Formula & Symmetry & Case & Functional & Remark & Result & expt. \\
\hline
MgZn4O5 & C2/m & -0.5% biaxial strain in the (001) plane & MACE-MPA-0+D3(BJ) (machine-learned potential) & - & E$_{strained}$ − E$_{unstrained}$ 0.446 meV per atom; mean in-plane stress σ$_∥$ (positive = tensile) -1.460 GPa & - \\
perovskite CdSnO$_3$ & - & +2.25% uniaxial strain along [010] & DFT (r2SCAN) & - & longest Cd bond length in the first coordination shell 2.876 Å; ⟨ε$_⊥$⟩ -0.588 % & - \\
LiBiHf$_2$O$_6$ & R3, no. 146 & on the lattice of LiBiTi2O6 & DFT (PBEsol) & - & average nearest-neighbor distance ⟨d$_{NN}$⟩ 2.025 Å; avg. 1NN shell distance (Hf site) 2.015 Å & - \\
La$_2$AlRuO$_6$ & R$\bar{3}$, no. 148 & - & rSCAN & - & spin polarisation in the vicinity of the Fermi level -99.81 %; largest local magnetic moment (spin contribution) 0.743 μ_B & - \\
LiAg$_2$H$_6$ & P321, no. 150 & +1.5% biaxial strain in the (10-10) plane & DFT-LDA & - & cell volume per atom 8.7 Å3/atom & - \\
HfZr$_3$O$_8$ & I$\bar{4}$2m, no. 121 & -0.75% biaxial strain in the (110) plane & DFT (PBEsol) & - & E$_{strained}$ − E$_{unstrained}$ 1.191 meV per atom; mean in-plane stress σ$_∥$ (positive = tensile) -2.293 GPa & - \\
PbZrO$_3$ & Amm2, no. 38 & -1.6% biaxial strain in the (001) plane & DFT (r2SCAN) & - & longest Zr bond length in the first coordination shell 2.226 Å; strain perpendicular to the (001) plane 1.528 % & - \\
B20 CoSi & - & -4.5% biaxial strain in the (001) plane & WC & doubtful & mean in-plane stress σ$_∥$ (positive = tensile) -22.91 GPa & - \\
Ag3Cl2F & I4/mmm & - & PBE+D3(BJ) & doubtful: it includes the strain energy of another functional's geometry & heat of formation -0.61 eV per atom & - \\
VCoSi & Pnma, no. 62 & +3.38% shear strain between [001] and [010] & r2SCAN+rVV10 & - & mean density of states in a window of roughly ±0.4 eV centred on E$_F$ 0.619 states/eV per atom & - \\
HfGeW2O10 & Pmm2, #25 & -3% biaxial strain parallel to (001), zero out-of-plane strain & DFT (PBEsol) & - & average nearest-neighbor distance ⟨d$_{NN}$⟩ 1.829 Å; shortest Ge–neighbor distance in the first coordination shell 1.768 Å; longest Ge bond length in the first coordination shell 1.918 Å & - \\
CaLa$_2$Cu$_2$O$_6$ & I4/mmm, no. 139 & - & SevenNet-0 (machine-learned potential) & - & VRH shear modulus G 42.36 GPa; isotropic Young's modulus in the Voigt–Reuss–Hill (VRH) scheme 114.3 GPa; C$_{11}$ 240.5 GPa; C$_{12}$ 88.63 GPa; C$_{13}$ 72.70 GPa; C$_{33}$ 200.8 GPa & - \\
Cs$_2$PdC$_2$ & P$\bar{3}$m1, no. 164 & - & mBJ & - & calculated VBM–CBM gap 1.98 eV & - \\
2H-BaMnO$_3$ & P6$_3$/mmc, no. 194 & - & DFT (PBE) & doubtful: it includes the strain energy of another functional's geometry & heat of formation -2.29 eV per atom & - \\
YScIn$_2$N$_4$ & Pmm2, no. 25 & -0.8% uniaxial strain along [100] & mBJ & - & effective mass of electrons 0.29 m_e & - \\
MnRuCo$_2$Ge$_2$ & P$\bar{3}$m1, no. 164 & - & DFT (PBEsol) & - & total magnetic moment per atom 0.84 Bohr magnetons per atom & - \\
cubic CaRuO3 & Pm-3m & - & DFT-LDA & doubtful & total magnetic moment per atom 0.23 Bohr magnetons per atom & - \\
TiCo$_4$Ni$_3$Si$_4$ & Pm, no. 6 & - & DFT (PBE) & - & mean density of states in a window of roughly ±0.4 eV centred on E$_F$ 0.735 states/eV per atom & - \\
MnPtAs & F$\bar{4}$3m, no. 216 & spins alternating (111) planes & DFT (PBEsol) & - & D$_{calc}$ 10.31 g/cc; average nearest-neighbor distance ⟨d$_{NN}$⟩ 2.564 Å & - \\
Al$_3$PAsSb & Cm, no. 8 & - & PBE+D3(BJ) & - & cell volume per atom 24.1 Å3/atom & - \\
4H-ZnS & - & started as P63mc (form 2) & PET-OMAD-S (machine-learned potential) & - & cell volume per atom 19.2 Å3/atom & volume = 19.81 Å³/atom (4-layer polytype, diffraction) \\
WRe2SnTe8 & Pm & at 8 GPa & PBE+D3(BJ) & - & mean density of states in a window of roughly ±0.4 eV centred on E$_F$ 0.525 states/eV per atom & - \\
PbGe$_2$ & P$\bar{3}$m1, no. 164 & - & DFT (PBE) & - & heat of formation 0.18 eV per atom & - \\
Hg2SeTe & P-4m2 & - & DFT (PBE) & doubtful & C$_{44}$ 15.35 GPa; Poisson's ratio (Voigt–Reuss–Hill average) 0.365; v$_L$ (polycrystal) 2.665 km s⁻¹; transverse sound velocity v$_t$ of the polycrystalline aggregate 1.228 km s⁻¹; θ$_D$ from elastic constants 127.0 K & - \\
hcp Hf & - & - & DFT-LDA & - & mean density of states in a window of roughly ±0.2 eV centred on E$_F$ 0.831 states/eV per atom; ⟨v$_F$⟩ 3.822 10⁵ m/s & - \\
Sr$_2$ZrTiO$_6$ & P4/mmm, no. 123 & - & DFT (PBEsol) & - & heat of formation -3.31 eV per atom & - \\
Co$_2$PtPdNi$_4$ & Pmmm, no. 47 & - & EAM (force field) & - & bulk elastic modulus 187 GPa & - \\
LaScNb$_2$O$_8$ & C2, no. 5 & - & DFT-LDA & - & mean distance d$_{avg}$ of the 8 nearest atoms from the Sc site 2.253 Å & - \\
InGaSSe & - & isolated sheet, +1% biaxial strain in its plane & DFT (PBEsol) & - & directional harmonic mean hole mass ⟨1/m$_h$*⟩⁻¹ 0.283 m_e; E$_{strained}$ − E$_{unstrained}$ 1.346 meV per atom; average in-plane stress σ$_{2D}$ (+ tensile, − compressive) 0.799 N/m & - \\
Hg$_2$STe & P3m1, no. 156 & - & Stillinger-Weber (force field) & - & cell volume per atom 29.0 Å3/atom & - \\
CaZn2Sb2 & P-3m1 & at 6 GPa & DFT (PBE) & - & relative change in volume ΔV/V$_0$ -10.27 % & - \\
orthorhombic BaTiO$_3$ & - & - & PBE0 & - & calculated VBM–CBM gap 4.31 eV & BaTiO3 (P4mm): band gap = 3.1 eV (bulk) \\